Crystal; Symmetry; experimental value; Method; Slack-model lattice thermal conductivity κL at 300 K [W/mK]
orthorhombic SnLa2O5; Pnma; -; Slack's formula on r2SCAN's elastic constants; 2.5
monoclinic V2ScO6; Cm; -; Slack's formula on r2SCAN+U's elastic constants; 5.57
Zn2GeSiN4; Pmn21; -; Slack's formula on r2SCAN's elastic constants; 15.8
monoclinic VAg3O4; -; -; Slack's formula on r2SCAN's elastic constants; 0.2
HfV2O6; C2/m; -; Slack's formula on r2SCAN+U's elastic constants; 4.32
orthorhombic In2Ca3O6; Pmc21; -; Slack's formula on r2SCAN's elastic constants; 3.0
orthorhombic NaGe2N3; Cmc21; -; Slack's formula on r2SCAN's elastic constants; 14.8
spinel In2CdO4; Fd-3m; -; Slack's formula on r2SCAN's elastic constants; 2.44
MgAl2SiN4; Pmn21; -; Slack's formula on r2SCAN's elastic constants; 28.1
orthorhombic TaAlO4; Pbcn; TaAlO4 (C2/m): thermal conductivity 3.9 W/(m K) (polycrystal, 94.5% dense, 298 K, laser flash with DSC heat capacity); Slack's formula on r2SCAN's elastic constants; 14.4
ScGa(BO3)2; R-3; -; Slack's formula on r2SCAN's elastic constants; 18.1
monoclinic Li(C2H3N)(BF4); P21/c; -; Slack's formula on r2SCAN's elastic constants; 0.199